PET-OMat-S (machine-learned potential) predicts that Cu$_5$Si (space group P$\bar{6}$2m) has a shear modulus (Hill average) of 46.58 GPa, a Young's modulus (Hill average) of 125.9 GPa, an elastic constant C11 of 200.2 GPa, an elastic constant C12 of 127.0 GPa, an elastic constant C13 of 94.08 GPa and an elastic constant C33 of 239.0 GPa.

MACE-MPA-0 (machine-learned potential) predicts that Ni5Cu (space group P4/mmm) has a lowest optical phonon at the zone centre (negative if imaginary) of 105.3 cm⁻¹.

LDA predicts that HfScAu$_8$Zn$_2$ (space group P$\bar{1}$) (under an applied pressure of 4.5 GPa) has a volume of 16.1 Å³/atom.

DD-RSH-CAM predicts that ramsdellite TiO$_2$ (space group Pnma) ((100)-plane biaxial strain: +2.4%) has a computed smallest direct gap of 5.274 eV. In the lab, unstrained TiO2 (anatase, I41/amd) shows a smallest direct gap of 3.98 eV (experiment quoted from earlier work).

MACE-MPA-0+D3(BJ) (machine-learned potential) gives InB$_2$AlN$_4$ (space group I$\bar{4}$) a formation energy of -0.73 eV/atom.

LDA predicts that LaH$_2$Br (space group R$\bar{3}$m) (under an applied pressure of 3 GPa) has a lowest optical phonon at the zone centre (negative if imaginary) of 47.04 cm⁻¹.

PBEsol predicts that AgCd$_2$AlTe$_4$ (space group I$\bar{4}$2m) (under an applied pressure of 1.5 GPa) has a volume of 31.0 Å³/atom.

GLLB-SC predicts that Zn$_3$Se$_2$Te (space group Imm2) has a hole mass (harmonic mean over directions) of 0.254 m_e.

r2SCAN gives Sn3Pb5O12 (space group P1) (+0.5% biaxial strain in the (001) plane) a lattice constant a of 5.573 Å, a lattice constant b of 7.569 Å, a lattice constant c of 7.730 Å, a density of 8.784 g/cm³, a mean distance to the nearest neighbour of 2.122 Å and a shortest distance from O to its first shell of neighbours of 2.011 Å.

CHGNet 0.3.0 (machine-learned potential) gives FeCo$_2$Sb (space group I4/mmm) a lowest optical phonon at the zone centre (negative if imaginary) of -29.81 cm⁻¹.

r2SCAN predicts that NaZnSH (space group R$\bar{3}$m) (in the NaZnSeH lattice) has a static dielectric constant of 11.5.

r2SCAN gives LaPtZnAl2 (space group I4mm) (on the lattice of SrPtZnAl2) a resistivity from phonons at 300 K (in the basal plane) of 20.36 μΩ cm, a resistivity from phonons at 300 K (along c) of 36.23 μΩ cm, an electron-phonon coupling constant λ of 0.459 and an electrons' mean free path at 300 K of 6.316 nm.

PET-OMat-S (machine-learned potential) gives Nb$_3$WMo$_6$ (space group Amm2) a shear modulus (Hill average) of 92.36 GPa, a Young's modulus (Hill average) of 244.7 GPa, a highest zone-centre vibration of the computed cell of 254.9 cm⁻¹, an energy of mixing from W2Mo3 and Nb2Mo3 in the I4/mmm structure of -12.41 meV/atom, a Poisson's ratio (Hill average) of 0.325 and a longitudinal speed of sound in a polycrystal of 5.836 km/s.

SCAN gives CdGa$_2$SiO$_6$ (space group R3) (remark: doubtful) a hole mass (harmonic mean over directions) of 1.990 m_e.

PET-OMAD-S (machine-learned potential) gives Mg$_2$CuGaS$_4$ (space group I$\bar{4}$2m) a bulk modulus of 68 GPa.

PBEsol gives SrAuAs (space group P6$_3$/mmc) a volume of 24.1 Å³/atom.

PET-OMat-S (machine-learned potential) predicts that Tl$_3$BiTe$_4$ (space group I4/mmm) has a formation energy of -0.21 eV/atom.

LDA gives Cu$_2$PS$_4$ (space group I$\bar{4}$2m) a density of states within about 0.2 eV of the Fermi level of 0.928 states/eV per atom.

HSE06 predicts that Cd$_7$S$_2$Se$_2$Te$_3$ (space group R3m) (in the Hg$_7$S$_2$Se$_2$Te$_3$ lattice) has a computed smallest direct gap of 0.833 eV.

BEEF-vdW gives YNiRh (space group P-6m2) a volume of 18.7 Å³/atom.

PBE0+SOC predicts that GaAlB$_2$Sb$_4$ (space group Pmm2) (+3% (001) biaxial strain, out-of-plane dimension fixed) has a computed smallest direct gap of 0.910 eV, an energy relative to the unstrained cell of 20.95 meV/atom and a mean in-plane stress, positive in tension of 4.537 GPa.

HSE06 gives rhombohedral Na₂AgTlBr₆ (space group R3) a computed band gap of 1.59 eV.

HSE06 predicts that CdZnAl3InO8 (space group Cm) has a density of 5.482 g/cm³, a mean distance to the nearest neighbour of 1.897 Å, a lattice constant a of 10.34 Å, a lattice constant b of 5.932 Å, a lattice constant c of 6.019 Å and a β of the conventional cell of 124.6 °.

GAM predicts that PtIrAl2 (space group Fm-3m) has a density of states within about 0.2 eV of the Fermi level of 0.637 states/eV per atom and a mean Fermi velocity of 4.798 10⁵ m/s.